compound & space group & system & theory & remark & highest Γ-point phonon frequency [cm⁻¹] & lab value \\
\hline
Zn2SeTe & P3m1 & - & LDA & without LO-TO splitting & 223 & - \\
MgSe$_2$Zn & #156 & - & r²SCAN & without LO-TO splitting & 294 & - \\
Si$_3$Sn & #115 & -1% biaxial strain parallel to (110) & GGA-PBE & without LO-TO splitting & 450 & - \\
Al$_7$As$_3$InP$_5$ & #8 & - & GFN1-xTB (tight binding) & without LO-TO splitting & 412 & - \\
ZrSnS4 & - & sheet, +3% uniaxial strain in its plane, at right angles to a shortest lattice vector, other dimensions held & PET-MAD-S 1.6+D3(BJ) (machine-learned potential) & without LO-TO splitting & 345 & - \\
AlInNSb & #25 & - & PET-OMat-S (machine-learned potential) & doubtful: it relaxed to a cell whose proportions differ from the given one's by over 8%; without LO-TO splitting & 725 & - \\
LiNbO3-type magnesium metastannate & - & - & PET-OMat-S (machine-learned potential) & without LO-TO splitting & 641 & - \\
C (carbon) & #227 & +2% biaxial strain parallel to (110) & GGA-PBE & without LO-TO splitting & 1279 & unstrained C (diamond, Fd-3m): highest zone-centre phonon 1332 cm⁻¹ (single crystal, Raman) \\
BeCdSeTe & #25 & - & GGA-PBE & without LO-TO splitting & 450 & - \\
AsCdPTi & #160 & +2% biaxial strain parallel to (0001) & PET-MAD-S 1.6 (machine-learned potential) & without LO-TO splitting & 422 & - \\
Li2GaAlO4 & Pc & - & MACE-MPA-0+D3(BJ) (machine-learned potential) & without LO-TO splitting & 771 & - \\
rock salt niobium carbide & - & +1.6% biaxial strain parallel to (001) & LDA & without LO-TO splitting & 567 & unstrained NbC (Fm-3m): zone-centre TO phonon 17 THz, or 567 cm⁻¹ (zone-centre optical mode, TO and LO not distinguished) \\
VPtNi2Si4 & Pm & - & PET-OMat-S (machine-learned potential) & without LO-TO splitting & 414 & - \\
Sn$_3$N$_4$ (tin nitride) & #159 & - & PET-MAD-S 1.6 (machine-learned potential) & without LO-TO splitting & 751 & - \\
La$_2$N$_2$S$_2$Zr & #187 & - & GGA-PBE & without LO-TO splitting & 454 & - \\
rock salt scandium nitride & - & +1% biaxial strain parallel to (111) & GGA-PBEsol & without LO-TO splitting & 301 & ScN (Fm-3m): highest zone-centre phonon 340.7 cm⁻¹ (film, spectroscopic ellipsometry) \\
GeSi & #53 & -3% (001) biaxial strain, out-of-plane dimension fixed & GGA-PBEsol & without LO-TO splitting & 525 & Si0.5Ge0.5 (diamond-type random alloy, Fd-3m): highest zone-centre phonon 490 cm⁻¹ (film, 300 K, Raman scattering) \\
GeSi$_3$Ti$_3$V & #6 & - & PET-OMAD-S (machine-learned potential) & without LO-TO splitting & 405 & - \\
GeO$_4$Ti & #65 & -1% biaxial strain parallel to (100) & GGA-PBE & without LO-TO splitting & 794 & - \\
Si7Ge3Sn4 & Imm2 & - & PET-OMat-S (machine-learned potential) & without LO-TO splitting & 430 & - \\
half-Heusler BiNiY & - & - & GGA-PBE & without LO-TO splitting & 174 & - \\
B2 AgLi & - & - & GGA-PBEsol & without LO-TO splitting & 337 & - \\
GeSi$_2$Sn & #6 & +3% biaxial strain parallel to (010) & r²SCAN & without LO-TO splitting & 426 & - \\
BaSi$_3$Zn$_4$ & #123 & - & r2SCAN+rVV10 & without LO-TO splitting & 355 & - \\
CdHg$_4$S$_5$ & #119 & - & LDA & without LO-TO splitting & 297 & - \\
gamma-gallium selenide & #160 & -1% biaxial strain parallel to (0001) & PBE+D3(BJ) & without LO-TO splitting & 314 & unstrained GaSe (γ, R3m): highest zone-centre phonon 307.4 cm⁻¹ (single crystal, 298 K, A1 mode, Raman scattering) \\
HNa$_2$ & #164 & - & LDA & doubtful; without LO-TO splitting & 526 & - \\
trigonal barium disilicide & - & -1.5% biaxial strain parallel to (0001) & revPBE & without LO-TO splitting & 403 & BaSi2 (orthorhombic, Pnma): highest zone-centre phonon 486 cm⁻¹ (film, Raman microscopy) \\
BrCd$_4$PTe$_2$ & #25 & - & PW91 & without LO-TO splitting & 319 & - \\
CoCuSi2 & Pmc21 & - & GGA-PBEsol & without LO-TO splitting & 407 & - \\
rock-salt ZnO & Fm-3m & +3% biaxial strain in the (001) plane & GGA-PBE & without LO-TO splitting & 328 & unstrained ZnO (P63mc): highest zone-centre phonon 551.7 cm⁻¹ (single crystal, 10 K, inelastic neutron scattering) \\
Cl$_4$CsLa & #166 & under an applied pressure of 1.5 GPa & WC & without LO-TO splitting & 258 & - \\